DFT results

GGA-PBEsol predicts that C₂CdNiO₆ [R3̄] (remark: doubtful) has an electron effective mass of 7.19 m0.

DFT-LDA gives BHfNNb [R3m] a basal-plane resistivity scaling figure of merit (ρ_0λ) of 10.79 10⁻¹⁶ Ω m² and a ρ × λ parallel to the c axis of 9.795 10⁻¹⁶ Ω m².

r2SCAN+SOC gives AgAuRu₄Y₆ [I4/mmm] a DOS within ~0.4 eV of E_F of 0.489 states/eV per atom and an excess enthalpy over a mechanical mixture of P4/mmm Y₃Ru₂Au and P4/mmm Y₃Ru₂Ag of -0.852 meV atom⁻¹.

optPBE-vdW gives Ca₂IrPdZn [Cm] a DOS within ~0.4 eV of E_F of 0.377 states/eV per atom.

HSE06 hybrid DFT gives B₂NP [R3m] (+4.5% (101̄0) biaxial strain) a calculated E_g^dir of 1.492 eV, an energy difference ΔE with respect to the unstrained lattice of 59.57 meV atom⁻¹ and an average in-plane stress (tensile positive) of 22.65 GPa.

PBEsol+DMFT predicts that IrNi₂Ru₃ [P3m1] has a max. long-lived d moment (PM state) of 0.214 Bohr magnetons, a largest equal-time local magnetic moment of any d shell of 1.578 Bohr magnetons and a quasiparticle mass renormalisation of 1.438.

SCAN+rVV10 predicts that PdS₄Si [P1̄] has a calculated band gap of 0.78 eV.

HSE06 hybrid DFT gives IrTi [Pnma] a mean atomic volume of 15.0 Å³/atom. In the lab, IrTi (P4/mmm) shows a volume of 14.74 Å³/atom (diffraction).

r2SCAN meta-GGA predicts that Cu₂MgSe₃SnTe [Cm] has a mean Sn-site bond distance (CN = 4) of 2.635 Å.

mBJ predicts that In2Te5 [I4/m] (-4.5% biaxial strain in the (001) plane, other dimensions held) has a calculated band gap of 1.06 eV.

GGA-PBEsol gives Cd₂PbS₂Se₂ [Fmm2] an elastic-constant Debye temperature T_D of 161.8 K.

EAM (force field) gives AlCuTi [Imma] (remark: without LO-TO splitting) a maximum zone-center phonon frequency (no LO-TO splitting) of 430 cm-1.

SCAN gives Al₈CuTi₂ [P4/mmm] (remark: doubtful: it includes the strain energy of another functional's geometry) a formation energy from the elements of -0.32 eV atom⁻¹.

MS-B86bl predicts that caesium hexafluoroosmate(V) [R3̄m] (in the FrOsF₆ lattice) has a calculated band gap of 1.71 eV.

HSE06 hybrid DFT predicts that As₂FO₄Tl [C2/m] has a calculated band gap of 2.09 eV.

GGA-PBEsol predicts that NZnZr₂ [R3̄m] has a direction-averaged ρλ of 14.10 10⁻¹⁶ Ω m², a basal-plane resistivity scaling figure of merit (ρ_0λ) of 13.00 10⁻¹⁶ Ω m², a ρ × λ parallel to the c axis of 16.94 10⁻¹⁶ Ω m², a Poisson's ratio from the Hill-averaged bulk and shear moduli of 0.309, a longitudinal wave speed c_L in a polycrystal of 5.573 km s⁻¹ and a polycrystalline transverse sound velocity of 2.931 km s⁻¹.

GGA-PBEsol predicts that Cd₂Mg₂S₃Se [R3m] has a formation energy from the elements of -0.98 eV atom⁻¹.

GGA-PBEsol gives Fr2CaTe2 [Ibam] a polycrystalline transverse sound velocity of 0.924 km s⁻¹ and an elastic-constant Debye temperature T_D of 84.39 K.

r2SCAN meta-GGA predicts that strontium disulfide [C2/c] has a calculated E_g^dir of 1.774 eV.

GGA-PBEsol predicts that TiNiCo5 [P4/mmm] has a formation energy from the elements of 0.18 eV atom⁻¹.

r2SCAN meta-GGA gives chalcopyrite As₂GaIn (remark: without LO-TO splitting) a maximum zone-center phonon frequency (no LO-TO splitting) of 257 cm-1.

HSE03 gives Pd2PtAl [P4/mmm] a mean atomic volume of 14.5 Å³/atom.

GGA-PBEsol gives Si₆Ta₂V [C222] an elastic-constant Debye temperature T_D of 599.7 K.

r2SCAN meta-GGA predicts that Co₄Si₄TaZr [Cmmm] (-1.6% (001) biaxial strain) has a longest Ta bond length in the first coordination shell of 2.980 Å and an ε_zz (z normal to the (001) plane) of 0.971 %.

r2SCAN meta-GGA gives AsGa₃N₄ [R3m] a formation energy from the elements of -0.12 eV atom⁻¹.

SevenNet-l3i5 (machine-learned potential) gives FInO₃Se [P2₁/m] a mean atomic volume of 15.8 Å³/atom.

SevenNet-0+D3(BJ) (machine-learned potential) gives LuNbO₈Zr₂ [I4̄] a formation energy from the elements of -3.29 eV atom⁻¹.

DFT-LDA gives Hf2TeSe4S2 [C2] (remark: doubtful: it includes the strain energy of another functional's geometry) a formation energy from the elements of -0.95 eV atom⁻¹.

MS2 predicts that GaYZn [P6₃mc] (8 GPa) has a mean atomic volume of 18.1 Å³/atom.

DFT-LDA predicts that SrHfPt [P4/nmm] has a formation energy from the elements of -0.74 eV atom⁻¹.

PET-MAD-S 1.6+D3(BJ) (machine-learned potential) gives Ag2ZrCl6 [R-3] (-1% biaxial strain in the (0001) plane) a frequency of the lowest Γ-point optical mode (negative values denote imaginary frequencies) of 37.92 cm-1.

TPSS predicts that OsSb₄ [C222₁] has a formation energy from the elements of 0.08 eV atom⁻¹.